DFT results

| Formula | Case | Theory | Bulk modulus [GPa] | measured |
|---|---|---|---|---|
| α-PbO2-type magnesium hydride | initially orthorhombic Pca2_1 | GGA-PBEsol | 49 | bulk modulus 44 GPa (295 K) |